DFT results

Crystal & Space group & System & Theory & Result & measured \\
\hline
intermetallic WAg & Pm$\bar{3}$m & - & rev-vdW-DF2 & density of states within about 0.2 eV of the Fermi level 1.259 states/eV per atom; mean Fermi velocity 3.802 10⁵ m/s & - \\
intermetallic Au$_{5}$Ga & R32 & (11$\bar{2}$0) biaxial strain, ε = +2% & PW91 & density of states within about 0.2 eV of the Fermi level 0.328 states/eV per atom & - \\
SnSiNSb & P3m1 & - & rev-vdW-DF2 & density of states within about 0.2 eV of the Fermi level 0.126 states/eV per atom & - \\
intermetallic Co$_{3}$Ni$_{2}$ & C2/m & - & LDA & density of states within about 0.2 eV of the Fermi level 1.008 states/eV per atom; spin polarisation near the Fermi level -67.02 %; largest spin moment on one atom 1.620 μB & - \\
Re$_{2}$Se$_{2}$STe & - & free-standing 2D crystal & PBE & density of states within about 0.2 eV of the Fermi level 0.254 states/eV per atom & - \\
α-aluminum & - & - & r²SCAN & density of states within about 0.2 eV of the Fermi level 0.368 states/eV per atom; shear modulus (Hill average) 41.58 GPa; Young's modulus (Hill average) 108.6 GPa; energy relative to the P63/mmc structure -16.30 meV/atom; Poisson's ratio (Hill average) 0.306; longitudinal speed of sound in a polycrystal 7.256 km/s & shear modulus 26.2 GPa (fcc, 99.996 mass% purity), Young's modulus 69 GPa (293 K), Poisson's ratio 0.34 (bulk), longitudinal speed of sound 6.42 km/s (polycrystal, 295 K) \\
HfTa2Nb2C5 & R-3m & -4.5% biaxial strain in the (0001) plane & PBE & density of states within about 0.2 eV of the Fermi level 0.309 states/eV per atom; energy relative to the unstrained cell 93.72 meV/atom; mean in-plane stress, positive in tension -30.31 GPa & - \\
FeNi & Pm-3m & - & PBEsol & density of states within about 0.2 eV of the Fermi level 1.638 states/eV per atom; mean Fermi velocity 2.613 10⁵ m/s; spin polarisation near the Fermi level -79.50 %; largest spin moment on one atom 2.819 μB & Fe0.5Ni0.5 (alloy, Fm-3m): ordered moment 2.54 μB (single crystal, for Fe, 300 K, disordered, neutron scattering) \\